First-principles data

Calculations on monoclinic CdPb₅Te₆ [C2/m, #12] with PET-MAD-S 1.6 (machine-learned potential) yield a bulk modulus of 39 GPa.

Calculations on tetragonal hafnium orthosilicate (HfSiO₄) [I-4m2, #119] with DFT (LDA) yield a bulk modulus of 224 GPa.

With MACE-MPA-0 (machine-learned potential), we obtain for cubic LiMg [Pm-3m, #221] (on the lattice of MgAg) a bulk modulus of 31 GPa.

Calculations on B2 TiNi [Pm-3m] with EAM (force field) yield a bulk modulus of 130 GPa. Measurements on it find a bulk modulus of 140 GPa (B2).

Calculations on cubic Si₃Ge₅ [P-43m, #215] with DFT (LDA) yield a bulk modulus of 83 GPa.

With DFT-PBE, we obtain for cubic Pb₃SiGe₄ [P-43m, #215] a bulk modulus of 41 GPa.

With DFT (LDA), we obtain for hexagonal CdSiSe₂ [P-6m2, #187] a bulk modulus of 55 GPa.

With DFT-PBE, we obtain for ZrZn2Al [P4/mmm] a bulk modulus of 99 GPa.

With PET-OMat-S (machine-learned potential), we obtain for trigonal CrNbN₂ [P3m1, #156] a bulk modulus of 196 GPa.

Calculations on orthorhombic ZrWSi₂ [Pmc2₁, #26] with MACE-MPA-0 (machine-learned potential) yield a bulk modulus of 155 GPa.

Calculations on monoclinic Ti₂SnHfO₈ [P2, #3] with PET-OMat-S (machine-learned potential) yield a bulk modulus of 171 GPa.

Calculations on rhombohedral Pb₃Si [R3m, #160] with MACE-MPA-0 (machine-learned potential) yield a bulk modulus of 35 GPa.

With MACE-MPA-0 (machine-learned potential), we obtain for monoclinic InB₃O₆ [C2, #5] a bulk modulus of 86 GPa.

With SevenNet-0 (machine-learned potential), we obtain for Sn2GeSiO8 [P2] a bulk modulus of 205 GPa.

With PET-OMat-S (machine-learned potential), we obtain for orthorhombic Fe₇VB₄ [Cmm2, #35] a bulk modulus of 199 GPa.

With DFT (r2SCAN), we obtain for Ir2P [Fm-3m] a bulk modulus of 303 GPa. In experiments on it, the bulk modulus is 306 GPa (cubic anti-fluorite (CaF2-type), 300 K, synchrotron powder XRD in diamond anvil cell).

Calculations on rhombohedral AlCu₃Ni [R3m, #160] with PET-OMat-S (machine-learned potential) yield a bulk modulus of 141 GPa.

With PET-MAD-S 1.6 (machine-learned potential), we obtain for cubic copper(II) telluride (CuTe) [F-43m, #216] a bulk modulus of 64 GPa.

With PET-OMat-S (machine-learned potential), we obtain for tetragonal Ga₂NP [P-4m2, #115] a bulk modulus of 106 GPa.

Calculations on orthorhombic TaTiSi₂ [Pmm2, #25] with MACE-MPA-0 (machine-learned potential) yield a bulk modulus of 115 GPa.

With DFT-PBEsol, we obtain for L12 NbZn3 [Pm-3m] a bulk modulus of 141 GPa.

Calculations on hexagonal cadmium(II) sulfide (CdS) [P6₃mc, #186] (on the lattice of CdSe) with DFT (r2SCAN) yield a bulk modulus of 32 GPa. Experiment gives unstrained CdS (greenockite, P63mc) a bulk modulus of 62.7 GPa (single crystal, 298 K, adiabatic).

With MACE-MPA-0 (machine-learned potential), we obtain for rhombohedral iron palladium (FePd) [R-3m, #166] a bulk modulus of 164 GPa.

With PET-OMat-S (machine-learned potential), we obtain for monoclinic PtIrMn₃Mo₃ [Pm, #6] a bulk modulus of 239 GPa.